DFT results

| formula | symmetry | system | measured | functional | remark | result |
|---|---|---|---|---|---|---|
| IrMn7 intermetallic | Fm-3m | +0.5% uniaxial strain along [001] | - | GGA-PBEsol | - | density of states within about 0.2 eV of the Fermi level 1.519 states/eV per atom; largest spin moment on one atom 0.001 μB; energy relative to the unstrained cell 0.214 meV/atom; uniaxial stress, positive in tension 1.415 GPa |
| Cr2Ir2C | R-3m | - | - | vdW-DF2 | - | density of states within about 0.2 eV of the Fermi level 0.908 states/eV per atom |
| CeNi2P2 | I4/mmm | -1.6% biaxial strain in the (100) plane | - | r²SCAN | doubtful: the average over energy may be far from the value at the Fermi level itself, and can even change the other way | density of states within about 0.2 eV of the Fermi level 0.785 states/eV per atom |
| Nb3WCo2Si4 (niobium tungsten cobalt silicide) | C2 | - | - | HSE | - | density of states within about 0.2 eV of the Fermi level 0.355 states/eV per atom |
| Pt4NiHg | P4/mmm | - | - | LDA | - | density of states within about 0.2 eV of the Fermi level 1.075 states/eV per atom; shear modulus (Hill average) 58.85 GPa; Young's modulus (Hill average) 163.8 GPa; elastic constant C11 362.5 GPa; elastic constant C12 183.0 GPa; elastic constant C13 221.0 GPa |
| Hf4AuZnC2 | P-6m2 | - | - | LDA | - | density of states within about 0.2 eV of the Fermi level 0.587 states/eV per atom |
| BaTi2ZrO6 (barium titanium zirconium oxide) | P4/mmm | - | - | LAK | - | density of states within about 0.2 eV of the Fermi level 0.517 states/eV per atom |
| Zr2Sn intermetallic | P63/mmc | - | - | mTASK | - | density of states within about 0.2 eV of the Fermi level 0.271 states/eV per atom |
| ZrTiSe2Te2 | P3m1 | at 1.5 GPa | - | LDA | - | density of states within about 0.2 eV of the Fermi level 0.365 states/eV per atom |
| SrPd2Si2 (strontium palladium silicide) | P4/nmm | - | - | AM05 | - | density of states within about 0.2 eV of the Fermi level 0.457 states/eV per atom |
| Al2Mo5 intermetallic | C2/m | - | - | GGA-PBEsol | - | density of states within about 0.2 eV of the Fermi level 0.739 states/eV per atom |
| zinc blende HfN | - | - | - | LDA | - | density of states within about 0.2 eV of the Fermi level 0.325 states/eV per atom |
| VRh3 | Pm-3m | +1.6% biaxial strain in the (001) plane, other dimensions held | - | r2SCAN+rVV10 | doubtful: the average over energy may be far from the value at the Fermi level itself, and can even change the other way | density of states within about 0.2 eV of the Fermi level 0.577 states/eV per atom |
| La3AuN3 (lanthanum gold nitride) | P4/mmm | +2.25% uniaxial strain along [100], other dimensions held | - | SOGGA | - | density of states within about 0.2 eV of the Fermi level 0.268 states/eV per atom; energy relative to the unstrained cell 5.326 meV/atom; uniaxial stress, positive in tension 4.372 GPa |
| alpha-Ta2C | - | - | - | SCAN | - | density of states within about 0.2 eV of the Fermi level 0.233 states/eV per atom |
| CoNi3 | I4/mmm | - | CoNi3 (alloy, Fm-3m): ordered moment 1.9 μB (for Co, neutron diffuse scattering) | PBEsol+SOC | - | density of states within about 0.2 eV of the Fermi level 1.282 states/eV per atom; largest spin moment on one atom 1.688 μB; largest orbital moment on one atom, in size 0.078 μB |